Calculated properties

formula; symmetry; system; functional; remark; result; experimental value
rock-salt calcium monotelluride; -; -2% uniaxial strain along [001]; GW (G0W0 from PBE); -; calculated smallest direct gap 3.846 eV; -
Cr3Pb; Pm-3n; -; LDA; doubtful; volume 13.3 Å³ per atom; -
ordered Sc₀.₅In₀.₂₅Al₀.₂₅N; R-3m, rhombohedral; -2% uniaxial strain along [0001]; PBEsol; -; "energy relative to the unstrained cell 5.318 meV/atom; uniaxial stress, positive in tension -7.640 GPa"; -
V₄Ni₄B₂Si₅; I4/mmm, tetragonal; -; PBE; -; largest spin moment on one atom 0.000 μB; -
GaTeCl; -; sheet; PET-MAD-S 1.6 (machine-learned potential); -; energy of formation -0.86 eV per atom; -
tungstic oxide (WO₃); Pm-3m, cubic; +2.4% uniaxial strain along [111]; r²SCAN; -; volume 13.9 Å³ per atom; unstrained WO3 (P21/c): volume = 13.22 Å³/atom (diffraction)
ordered W₀.₄Mo₀.₆; C2/m, monoclinic; +2% uniaxial strain along [001]; r²SCAN; -; "density of states within about 0.2 eV of the Fermi level 0.504 states/eV per atom; energy relative to the unstrained cell 5.805 meV/atom; uniaxial stress, positive in tension 5.919 GPa"; -
yttrium monoaluminate (YAlO₃); Cc, monoclinic; -; WC; doubtful; hole mass (harmonic mean over directions) 2.548 m_e; -